[DFT-PBE] LaSb2 in I4/mmm, No. 139: formation energy = -0.73 eV per atom; vs measured: LaSb2 (Cmce): formation enthalpy = -276 kJ/mol (300 K, direct-reaction isoperibol calorimetry)
[DFT-r2SCAN] NiPtAl2 in Fm-3m, No. 225: formation energy = -0.85 eV per atom
[DFT-r2SCAN] ThCr2Si2-type PrCo2Si2: formation energy = -0.67 eV per atom
[DFT-r2SCAN] TcPt3B in P-3m1: formation energy = -0.18 eV per atom
[DFT-r2SCAN] ThSn(PO4)2 in P-1: formation energy = -2.75 eV per atom
[r2SCAN+rVV10] SrSnO3 in Imma, No. 74: formation energy = -2.56 eV per atom
[DFT-r2SCAN] HfCu2Si2 in P4/nmm, No. 129: formation energy = -0.31 eV per atom
[DFT-r2SCAN] SrThSc2Si2 in P4/nmm: formation energy = -0.58 eV per atom
[DFT-r2SCAN] Pd6Tl2B in I4/mmm, no spin: formation energy = -0.24 eV per atom
[r2SCAN+D4] Li2SeO4 in Fddd, No. 70: formation energy = -1.55 eV per atom; vs measured: Li2SeO4 (R-3): formation enthalpy = -1127.7 kJ/mol, or -1.6697 eV/atom (single crystal, 298.15 K, solution calorimetry)
[DFT-PBE] NaLi2LaH6 in Fm-3m, No. 225: formation energy = -0.41 eV per atom
[DFT-r2SCAN] AcPd2Al in Pnma: formation energy = -0.87 eV per atom